crystal	symmetry	functional	V/N [Å³ per atom]	lab value
Ba2CeSnO6	I4/m	r²SCAN	15.7	-
Ho₂V₂O₇	Fd-3m	r2SCAN+U	11.2	-
LuAlO₃	Ia-3	HSE06	11.3	-
TlPoF₅	P1	r²SCAN	17.7	-
Tl₂NiMnCl₆	P4/mmm	PBE+U	25.1	-
CsGaSe₃	P2₁/c	r2SCAN+rVV10	31.7	volume = 32.34 Å³/atom (diffraction)
Cs₄Sn₅	I4mm	r²SCAN	49.8	-
Ti₃Pt₅	Ibam	GGA-PBE	15.7	volume = 15.21 Å³/atom (diffraction)